First-principles data

ordered Mg0.5Hg0.5S (R3m), -3.6% biaxial strain in the (0001) plane, other dimensions held
functional: DFT-LDA
computed bandgap: 0.84 eV

Ge5C3 (P-43m)
functional: MACE-MPA-0 (machine-learned potential)
cell volume per atom: 14.6 Å³ per atom

TaNbS5 (I4mm)
functional: DFT-LDA
cell volume per atom: 32.9 Å³ per atom

iron aluminum tin silicide Fe6Al2SnSi3 (P3m1)
functional: PET-OMat-S (machine-learned potential)
cell volume per atom: 14.2 Å³ per atom

InAlPAs (R3m), -0.8% biaxial strain in the (11-20) plane
functional: DFT (PBE)
lattice parameter a: 4.116 Å
lattice constant c: 20.04 Å
density: 4.170 g/cc
average nearest-neighbor distance: 2.440 Å
minimum distance from In to its nearest neighbors: 2.543 Å
largest In–ligand distance in the first coordination shell: 2.656 Å

calcium cadmium bismuth fluoride CaCdBiF (P4/nmm)
functional: DFT (PBEsol)
cell volume per atom: 22.1 Å³ per atom

FeCoNi2 (Pmm2)
functional: DFT (PBEsol)
largest Ni–ligand distance in the first coordination shell: 2.493 Å

aluminum molybdenum oxide Al2MoO6 (P4_2/mnm)
functional: DFT (PBE)
cell volume per atom: 9.9 Å³ per atom

RuCu3 intermetallic (P4/mmm), +4.5% shear strain between [110] and [001]
functional: vdW-DF
computed bandgap: 0.00 eV

theta-Ga2Cu, -0.75% biaxial strain in the (001) plane
functional: DFT (PBEsol)
computed bandgap: 0.00 eV

BiAl3O6 (R3)
functional: r2SCAN meta-GGA
direction-averaged hole mass mh (harmonic mean): 1.827 m_0

YCl3 (P63/m), at 3 GPa
functional: HSE06@PBE
computed bandgap: 5.60 eV

Cd7SSe6 (Imm2)
functional: PBE+D3(BJ)
direction-averaged hole mass mh (harmonic mean): 0.193 m_0

4H-SiC (P6_3mc), +1% biaxial strain in the (0001) plane
functional: PET-OMat-S (machine-learned potential)
cell volume per atom: 10.7 Å³ per atom
measured: unstrained SiC (R3m): volume 10.33 Å³/atom (diffraction)

In2PAs (P-4m2)
functional: HSE06 hybrid DFT
computed bandgap: 0.74 eV

Zn2CaS2Se (Imm2)
functional: DFT (PBEsol)
ΘD (elastic): 199.2 K